HSE06 predicts that CsCa4P2As (P4/mmm) (remark: without LO-TO splitting) has a highest-frequency Γ mode without LO–TO splitting of 282 1/cm. r2SCAN gives Cs3F2Br (No. 164) (remark: without LO-TO splitting) a highest-frequency Γ mode without LO–TO splitting of 199 1/cm. r2SCAN gives TiIrRhAl (I-4m2) (remark: without LO-TO splitting) a highest-frequency Γ mode without LO–TO splitting of 337 1/cm. PET-MAD-S 1.6 (machine-learned potential) gives HfFeIrIn (F-43m) (-2.4% biaxial strain in the (110) plane) (remark: without LO-TO splitting) a highest-frequency Γ mode without LO–TO splitting of 241 1/cm. PBEsol0 gives Rb3BAs2 (No. 15) (pressure: 3 GPa) (remark: without LO-TO splitting) a highest-frequency Γ mode without LO–TO splitting of 1046 1/cm. PET-OMat-S (machine-learned potential) gives Ta2V3Re (No. 166) (remark: without LO-TO splitting) a highest-frequency Γ mode without LO–TO splitting of 408 1/cm. r2SCAN predicts that Mg2SeTe (No. 122) (biaxial ε_∥ = -0.75%, (100) plane) (remark: without LO-TO splitting) has a highest-frequency Γ mode without LO–TO splitting of 306 1/cm. GAM gives BaS2 (No. 71) (remark: without LO-TO splitting) a highest-frequency Γ mode without LO–TO splitting of 534 1/cm. In experiments on BaS2 (C2/c), the highest zone-centre phonon is 474 cm⁻¹ (nanostructure, Raman).